We ran DFT-PBEsol on tetragonal Co2AlGe (#123) and found that its DOS near EF (about ±0.2 eV) is 0.393 states/eV per atom, its average band velocity magnitude at EF is 4.477 10⁵ m/s, its degree of spin polarisation around EF is 22.75 %, its shear modulus (VRH average) is 90.46 GPa, its polycrystalline Young's modulus (Hill) is 235.6 GPa and its elastic constant C11 is 331.3 GPa. When HfPt2Cu (I4/mmm) is calculated with rSCAN, the DOS near EF (about ±0.2 eV) is 0.348 states/eV per atom and the average band velocity magnitude at EF is 6.097 10⁵ m/s. When FeB-type HfB is calculated with LAK, the DOS near EF (about ±0.2 eV) is 0.357 states/eV per atom. When Mg3Cu2In (P4/mmm) (-0.75% biaxial strain in the (001) plane) is calculated with MS0, the DOS near EF (about ±0.2 eV) is 0.292 states/eV per atom. We ran HSE03 on rhombohedral Hf2AlC (#160) and found that its DOS near EF (about ±0.2 eV) is 0.221 states/eV per atom and its average band velocity magnitude at EF is 6.534 10⁵ m/s. We ran HSE12 on LaTaC2 (R-3m) and found that its DOS near EF (about ±0.2 eV) is 0.158 states/eV per atom and its average band velocity magnitude at EF is 5.867 10⁵ m/s. We ran DFT-PBEsol on cubic La3TlC (#221) and found that its DOS near EF (about ±0.2 eV) is 0.716 states/eV per atom, its shear modulus (VRH average) is 37.15 GPa, its polycrystalline Young's modulus (Hill) is 92.56 GPa, its elastic constant C11 is 114.8 GPa, its elastic constant C12 is 33.60 GPa and its elastic constant C44 is 35.01 GPa. We ran HISS+SOC on tetragonal HfPdNi2Ge2 (#99) (+3% (001) biaxial strain) and found that its DOS near EF (about ±0.2 eV) is 0.548 states/eV per atom. When orthorhombic ordered Mg3Ga0.5Al0.5 (#38) is calculated with DFT-HSE06 (remark: doubtful), the DOS near EF (about ±0.2 eV) is 0.396 states/eV per atom. We ran TM on trigonal Y3AsTe2 (#164) and found that its DOS near EF (about ±0.2 eV) is 0.451 states/eV per atom. We ran DFT-r2SCAN on Sc3RhZn2 (P4/mmm) (on the lattice of Y3RhZn2) and found that its DOS near EF (about ±0.2 eV) is 0.749 states/eV per atom. When tetragonal NiCu3 (#123) is calculated with HISS, the DOS near EF (about ±0.2 eV) is 0.287 states/eV per atom and the average band velocity magnitude at EF is 9.603 10⁵ m/s. When LaAu2Sn2 (I4/mmm) (on the lattice of LaAu2Ge2) is calculated with DFT-PBEsol, the DOS near EF (about ±0.2 eV) is 0.272 states/eV per atom. When trigonal IrNiCu (#156) (keeping the CoNiCu lattice) is calculated with DFT-r2SCAN, the DOS near EF (about ±0.2 eV) is 0.746 states/eV per atom, the average band velocity magnitude at EF is 4.035 10⁵ m/s, the degree of spin polarisation around EF is -16.59 % and the maximum site-projected spin moment is 0.661 μ_B. We ran DFT-HSE06 on cubic Cu3In (#221) (keeping the Ag3In lattice) and found that its DOS near EF (about ±0.2 eV) is 0.268 states/eV per atom and its average band velocity magnitude at EF is 13.17 10⁵ m/s. We ran DFT-PBEsol on trigonal SrMgCu2Hg2 (#164) and found that its DOS near EF (about ±0.2 eV) is 0.411 states/eV per atom, its shear modulus (VRH average) is 22.53 GPa, its polycrystalline Young's modulus (Hill) is 59.98 GPa, its elastic constant C11 is 113.2 GPa, its elastic constant C12 is 67.26 GPa and its elastic constant C13 is 32.23 GPa. Experimentally, Pd2Si (P-62m) has a plasma energy of 2.8 eV (Drude fit to optical constants). When orthorhombic Pd2Si (#71) is calculated with optB88-vdW, the DOS near EF (about ±0.2 eV) is 0.356 states/eV per atom, the average band velocity magnitude at EF is 8.078 10⁵ m/s, the intraband plasma frequency ωp (isotropic average) is 6.934 eV, the ωp (basal plane) is 7.394 eV, the intraband plasma frequency ωp (E ∥ c) is 5.908 eV and the ⟨ρλ⟩ (orientational average) is 9.089 10⁻¹⁶ Ω m². When ε-Fe is calculated with revTPSS, the DOS near EF (about ±0.2 eV) is 1.190 states/eV per atom and the average band velocity magnitude at EF is 3.761 10⁵ m/s. When tetragonal Lu5In (#123) is calculated with PBEsol+SOC, the DOS near EF (about ±0.2 eV) is 1.056 states/eV per atom. When tetragonal ordered NdRuGe0.5Si0.5 (#99) (under 4 GPa pressure) is calculated with DFT-PBEsol, the DOS near EF (about ±0.2 eV) is 2.410 states/eV per atom, the degree of spin polarisation around EF is 70.29 % and the maximum site-projected spin moment is 3.275 μ_B. When tetragonal RuPt (#141) is calculated with r2SCAN+SOC, the DOS near EF (about ±0.2 eV) is 0.984 states/eV per atom and the average band velocity magnitude at EF is 4.454 10⁵ m/s. When cubic Cu6Zn2N (#225) is calculated with rev-vdW-DF2, the DOS near EF (about ±0.2 eV) is 0.383 states/eV per atom. When rutile-type IrO2 (-2.4% (110) biaxial strain) is calculated with DFT-HSE06, the DOS near EF (about ±0.2 eV) is 0.352 states/eV per atom. When tetragonal TaIrGa5 (#123) is calculated with DFT (LDA) (remark: doubtful), the DOS near EF (about ±0.2 eV) is 0.413 states/eV per atom.